DFT (r2SCAN) run on Ni7P4 (space group P-6m2) finished: bulk modulus = 189 GPa
DFT (r2SCAN) run on (10-17)-oriented ζ-Ta4C3 surface finished: work function = 3.9 eV
DFT (r2SCAN) run on Sr8CaAu6 (space group R-3), no spin finished: density = 6.49 g/cm³, cohesive energy = 3.17 eV/atom, states at Fermi level = 0.526 per eV per atom
DFT (r2SCAN) run on HgAl2Se4 (space group Fd-3m) finished: volume = 23 Å³/atom; vs experiment: HgAl2Se4 (I-4): volume 24.99 Å³/atom (diffraction)
r2SCANh run on AlGaN2 (space group Pna21) finished: net magnetic moment = 0.0 μB/atom
DFT (r2SCAN) run on Mg2Si (dimagnesium silicide) (space group Fm-3m) finished: density = 2.00 g/cm³, energy above competing phases = -85 meV/atom, cohesive energy = 2.90 eV/atom; vs experiment: density 2 g/cm³ (300 K, X-ray)
DFT (r2SCAN) run on (20-1)-oriented Al7La2 surface (space group C2/m) (remark: perhaps lowered by a distortion) finished: surface energy = 0.9 J/m2
r2SCAN+rVV10 run on Ti2Sr2O5Cl2 (space group I4/mmm) finished: net magnetic moment = 0.0 μB/atom
HSE06, as a correction to r2SCAN+rVV10 run on (101)-oriented Nb2ZrZnO8 surface (space group P2) (remark: a learned potential puts a cut that couldn't be used 0.21 J/m² lower) finished: ionisation energy by HSE06 = 8.49 eV, electron affinity by HSE06 = 3.64 eV
r2SCAN+rVV10 run on Bi2Ca (space group C2/m) finished: net magnetic moment = 0.0 μB/atom
r2SCAN+rVV10 run on GaMgAgSe3 (space group I-42d) finished: bulk modulus = 56 GPa
hybrid DFT (HSE06) run on ZrGe2O6 (space group P-31m) finished: calculated least direct gap = 5.49 eV, calculated band gap with spin-orbit coupling = 5.31 eV